Within SevenNet-0 (machine-learned potential), TiRuO4 in No. 65 is found to have a volume per atom of 10.8 A^3/atom.
N_{O} (site 3 of 3) in BaSrTi2O6 (BST 50/50) in No. 38 (16.7% N-doped) was studied in PBE0 (remark: doubtful: the step to a band edge, which was taken from another method's bands, may not hold here), where its calculated energy gap between occupied and unoccupied states equals 0.000 eV.
Within r²SCAN, the (010) surface of TiNbO4 in Cmmm (6.8 Å film) is found to have a work function φ of 4.05 eV.
Tl3AsSeS2 in No. 8 was studied in PBEsol (remark: doubtful), where its average high-frequency dielectric constant equals 12.71 and its directionally averaged long-wavelength refractive index equals 3.565.
Within rev-vdW-DF2, an atomically thin sheet of ordered Zn0.75Cd0.25Cl2 in No. 166 (1-layer) is found to have an E_vac − E_VBM of 7.96 eV.
P_{i} (q = 0) in ordered Al0.75In0.25P in No. 215 (32 atoms/cell) was studied in PBE (remark: doubtful: the moment doesn't fit the electron count, so bands are partly filled on this k-mesh), where its net spin magnetic moment per cell equals 0.785 μ_B and its largest single-site spin moment (m_max) equals 0.059 μ_B.
A (111)-oriented surface of L12 PdAu3 (9.5 Å thick film) was studied in PBE, where its work function φ equals 5.23 eV.
A (11-20)-oriented surface of InGaAl2P4 in No. 156 (9.8 Å thick film) was studied in PBE, where its calculated band gap equals 1.60 eV.
Within MACE-MPA-0 (machine-learned potential), Be2SeS in P-4m2 is found to have a mixing enthalpy with respect to F-43m BeSe and F-43m BeS of 26.87 meV per atom.
Within PBEsol, NiCuAl in No. 156 is found to have a mean density of states in a window of roughly ±0.4 eV centred on E_F of 0.601 states/eV per atom.
Within PBEsol, beta-YPS is found to have a volume per atom of 13.0 A^3/atom. Measurements on it find a volume of 12.92 Å³/atom (280 K, diffraction).
Within LDA, a (11-20)-oriented surface of BeSnAs2 in No. 160 (8.0 Å thick film) is found to have an E_vac − E_VBM of 5.12 eV.